Within r2SCAN+SOC, TiRh4Zn2Ge (P4/mmm) (+2% biaxial strain in the (001) plane) is found to have a calculated bandgap of 0.00 eV.
Within revPBE0, As2Mg2Zn (Ibam) (+1.5% uniaxial strain along [001]) (remark: doubtful: the gap is so narrow that the bands may be crossed or inverted) is found to have a calculated bandgap of 0.11 eV.
Within PBEsol, Fe4PtPd (F-43m) (spins parallel) is found to have a calculated bandgap of 0.00 eV.
AgBiCu2F8 (I-4) (-3.6% uniaxial strain along [110], other dimensions held) was studied in optB88-vdW, where its calculated bandgap equals 0.00 eV.
Within HSE06, Mo3C (Pnma) is found to have a calculated bandgap of 0.00 eV.
Within HSE06@PBE, Mo4SSe3Te4 (Cm) (+3.6% shear strain between [010] and [100]) is found to have a calculated bandgap of 0.99 eV.
CdCu2SiTe4 (Ama2) was studied in HSE06, where its calculated bandgap equals 1.09 eV.
GdO2SSb (Cm) was studied in HSE06, where its calculated bandgap equals 2.41 eV.
Within M06-SX, Ga4Ge3Sr (P4/mmm) is found to have a calculated bandgap of 0.00 eV.
Within PBEsol, ScSi2 (Cmcm) (+4.5% shear strain between [010] and [100]) is found to have a calculated bandgap of 0.00 eV.
Within PBEsol, InMn2Ta (P4/mmm) (spins alternating (110) planes) is found to have a calculated bandgap of 0.00 eV.
Within HSE06, Pb3U (P4/mmm) is found to have a calculated bandgap of 0.00 eV. Measurements on Pb3U (Pm-3m) find a band gap of 0 eV (a metal, no gap).